Simulation summary

r2SCAN+D3(BJ) gives C$_{16}$H$_{24}$B$_{2}$P$_{2}$ (space group P-1, No. 2) (2 GPa) a unit-cell parameter a of 6.417 angstrom, a lattice parameter b of 7.308 angstrom, a c of 8.493 angstrom, a ρ$_{calc}$ of 1.371 g/cm3, an average nearest-neighbor distance of 1.153 angstrom and a shortest P–X distance (X in the first shell) of 1.793 angstrom. Experimentally, C16H24B2P2 (P-1) has a = 6.761, b = 7.616, c = 9.075 Å (single crystal, 99 K, single-crystal X-ray diffraction, on the paper's own axes).

r2SCAN predicts that HfO (space group P-62m) has a unit-cell parameter a of 5.208 angstrom, a c of 3.177 angstrom, a ρ$_{calc}$ of 12.98 g/cm3, an average nearest-neighbor distance of 2.161 angstrom, a shortest O–X distance (X in the first shell) of 2.122 angstrom and a longest O–neighbour distance in the first coordination sphere of 2.240 angstrom.

r2SCAN predicts that CaIn2 (space group P63/mmc) (+1.5% biaxial strain in the (11-20) plane) has a unit-cell parameter a of 4.949 angstrom, a c of 7.929 angstrom, a ρ$_{calc}$ of 5.390 g/cm3, an average nearest-neighbor distance of 3.042 angstrom, a shortest Ca–X distance (X in the first shell) of 3.249 angstrom and a longest Ca–neighbour distance in the first coordination sphere of 3.965 angstrom. As measured, unstrained CaIn2 (CaIn2 type, P63/mmc) has a = 4.895, c = 7.75 Å.

HSE06 predicts that Ag$_{6}$Ge$_{2}$O$_{7}$ (space group P2$_{1}$, No. 4) (uniaxially strained by +2% along [001]) has a unit-cell parameter a of 5.474 angstrom, a lattice parameter b of 9.870 angstrom, a c of 16.84 angstrom, a ρ$_{calc}$ of 6.604 g/cm3, an average nearest-neighbor distance of 1.935 angstrom and a shortest Ge–X distance (X in the first shell) of 1.733 angstrom. As measured, Ag6Ge2O7 (P21) has a = 5.371, b = 9.983, c = 16.225 Å (crystal structure determination, on the paper's own axes).

r2SCAN predicts that WTiIr$_{2}$O$_{8}$ (space group Cmm2, No. 35) has a unit-cell parameter a of 6.632 angstrom, a lattice parameter b of 6.720 angstrom, a c of 5.915 angstrom, a ρ$_{calc}$ of 9.374 g/cm3, an average nearest-neighbor distance of 1.929 angstrom and a shortest O–X distance (X in the first shell) of 1.866 angstrom.

r2SCAN+rVV10 gives TiSn3S7Te (space group P3m1) (-1.2% uniaxial strain along [11-20]) a unit-cell parameter a of 3.653 angstrom, a c of 24.21 angstrom, a ρ$_{calc}$ of 4.524 g/cm3, an average nearest-neighbor distance of 2.565 angstrom, a shortest Te–X distance (X in the first shell) of 2.892 angstrom and a longest Te–neighbour distance in the first coordination sphere of 2.899 angstrom.

r2SCAN gives BaCa3Sn2Sb4 (space group C2) (at 4 GPa) a unit-cell parameter a of 8.478 angstrom, a lattice parameter b of 9.122 angstrom, a c of 8.470 angstrom, a ρ$_{calc}$ of 5.633 g/cm3, an average nearest-neighbor distance of 3.111 angstrom and a shortest Ca–X distance (X in the first shell) of 3.198 angstrom.

r2SCAN+rVV10 predicts that PbS (space group Cmcm, No. 63) (2 GPa) has a unit-cell parameter a of 4.079 angstrom, a lattice parameter b of 11.46 angstrom, a c of 4.235 angstrom, a ρ$_{calc}$ of 8.026 g/cm3, an average nearest-neighbor distance of 2.678 angstrom and a shortest Pb–X distance (X in the first shell) of 2.678 angstrom. Experimentally, PbS (galena, Fm-3m) at ambient pressure has a density of 7.58 g/cm³ (specific gravity).

r2SCAN gives Ca$_{2}$RhZnO$_{6}$ (space group C2/m, No. 12) a unit-cell parameter a of 9.412 angstrom, a lattice parameter b of 5.443 angstrom, a c of 5.517 angstrom, a ρ$_{calc}$ of 4.942 g/cm3, an average nearest-neighbor distance of 2.015 angstrom and a conventional unit-cell parameter β of 125.0 degrees.

PBEsol gives Ba$_{3}$Sc$_{4}$O$_{9}$ (space group R-3, No. 148) (-1% (0001) biaxial strain) a unit-cell parameter a of 5.699 angstrom, a c of 23.81 angstrom, a ρ$_{calc}$ of 5.473 g/cm3 and a lattice strain perpendicular to the (0001) planes of 0.491 %.

r2SCAN+D3(BJ) gives Zr$_{3}$Se$_{2}$ (space group I4/mmm, No. 139) (1.5 GPa) a unit-cell parameter a of 3.610 angstrom, a c of 16.09 angstrom, a ρ$_{calc}$ of 6.837 g/cm3, an average nearest-neighbor distance of 2.739 angstrom, a shortest Se–X distance (X in the first shell) of 2.722 angstrom and a longest Se–neighbour distance in the first coordination sphere of 2.808 angstrom.

r2SCAN predicts that Ag$_{6}$Sn (space group R-3m, No. 166) has a unit-cell parameter a of 4.675 angstrom, a c of 20.25 angstrom, a ρ$_{calc}$ of 9.957 g/cm3 and an average nearest-neighbor distance of 2.831 angstrom.

r2SCAN gives orthorhombic SrCaY4O8 (space group Amm2, orthorhombic) (biaxial ε_∥ = -1.2%, (001) plane) a unit-cell parameter a of 10.87 angstrom, a lattice parameter b of 3.293 angstrom, a c of 11.17 angstrom, a ρ$_{calc}$ of 5.078 g/cm3, an average nearest-neighbor distance of 2.257 angstrom and a shortest Ca–X distance (X in the first shell) of 2.304 angstrom.

r2SCAN predicts that Si$_{2}$GeSn (space group Pmm2, No. 25) has a unit-cell parameter a of 4.059 angstrom, a lattice parameter b of 4.081 angstrom, a c of 5.803 angstrom, a ρ$_{calc}$ of 4.276 g/cm3, an average nearest-neighbor distance of 2.453 angstrom and a shortest Ge–X distance (X in the first shell) of 2.437 angstrom.

r2SCAN gives fluorite-type PtAl$_{2}$ (uniaxially strained by -1% along [111]) a unit-cell parameter a of 5.895 angstrom, a ρ$_{calc}$ of 8.078 g/cm3, an average nearest-neighbor distance of 2.543 angstrom, a shortest Pt–X distance (X in the first shell) of 2.543 angstrom, a longest Pt–neighbour distance in the first coordination sphere of 2.556 angstrom and an average transverse strain of 0.333 %. Measurements on unstrained PtAl2 (Fm-3m) find a density of 7.963 g/cm³ (X-ray). Measurements on unstrained PtAl2 (cubic, Fm-3m) find a = 5.922 Å.

r2SCAN predicts that BaNiSn$_{3}$ (space group I4mm, No. 107) has a unit-cell parameter a of 4.840 angstrom, a c of 10.95 angstrom, a ρ$_{calc}$ of 7.150 g/cm3 and an average nearest-neighbor distance of 2.770 angstrom. Experiment gives it a = 4.82 Å (single crystal, single-crystal X-ray diffraction).

r2SCAN+D3(BJ) gives SbCl5 (space group P21/c) a unit-cell parameter a of 9.544 angstrom, a lattice parameter b of 11.86 angstrom, a c of 12.25 angstrom, a ρ$_{calc}$ of 3.020 g/cm3, an average nearest-neighbor distance of 2.369 angstrom and a conventional unit-cell parameter β of 108.5 degrees.

r2SCAN predicts that Ge$_{3}$Si$_{4}$C$_{3}$ (space group R3m, No. 160) (uniaxially strained by +1.5% along [11-20]) has a unit-cell parameter a of 3.441 angstrom, a c of 43.88 angstrom, a ρ$_{calc}$ of 4.021 g/cm3, an average nearest-neighbor distance of 1.991 angstrom, a shortest Si–X distance (X in the first shell) of 1.881 angstrom and a longest Si–neighbour distance in the first coordination sphere of 2.394 angstrom.

r2SCAN gives Pd7Sn3 (space group C2/m) (+1% biaxial strain in the (001) plane) a unit-cell parameter a of 14.56 angstrom, a lattice parameter b of 4.184 angstrom, a c of 5.664 angstrom, a ρ$_{calc}$ of 10.99 g/cm3, an average nearest-neighbor distance of 2.705 angstrom and a shortest Sn–X distance (X in the first shell) of 2.684 angstrom.

HSE06 gives Y$_{2}$S$_{2}$Se (space group Immm, No. 71) a unit-cell parameter a of 4.025 angstrom, a lattice parameter b of 5.363 angstrom, a c of 12.75 angstrom, a ρ$_{calc}$ of 3.873 g/cm3 and an average nearest-neighbor distance of 2.744 angstrom.

r2SCAN gives Lu$_{2}$O$_{3}$ (space group Cmcm, No. 63) (-2% (010) biaxial strain) a unit-cell parameter a of 3.110 angstrom, a lattice parameter b of 10.64 angstrom, a c of 7.442 angstrom, a ρ$_{calc}$ of 10.73 g/cm3, an average nearest-neighbor distance of 2.191 angstrom and a shortest Lu–X distance (X in the first shell) of 2.156 angstrom. Experiment gives unstrained Lu2O3 (cubic, Ia-3) a density of 9.423 g/cm³ (theoretical density).

r2SCAN gives Cd$_{6}$S$_{4}$SeTe (space group P3m1, No. 156) a unit-cell parameter a of 4.272 angstrom, a c of 20.90 angstrom, a ρ$_{calc}$ of 5.074 g/cm3 and an average nearest-neighbor distance of 2.580 angstrom.

r2SCAN gives PbHgZnTe$_{3}$ (space group I4mm, No. 107) a unit-cell parameter a of 4.383 angstrom, a c of 18.20 angstrom, a ρ$_{calc}$ of 8.135 g/cm3, an average nearest-neighbor distance of 2.921 angstrom, a shortest Te–X distance (X in the first shell) of 2.774 angstrom and a longest Te–neighbour distance in the first coordination sphere of 3.259 angstrom.

r2SCAN predicts that Pb$_{2}$Sn$_{4}$Zn$_{2}$SeS$_{7}$ (space group P1, No. 1) has a unit-cell parameter a of 7.944 angstrom, a lattice parameter b of 7.945 angstrom, a c of 8.014 angstrom, a ρ$_{calc}$ of 5.303 g/cm3, an average nearest-neighbor distance of 2.497 angstrom and a shortest Zn–X distance (X in the first shell) of 2.310 angstrom.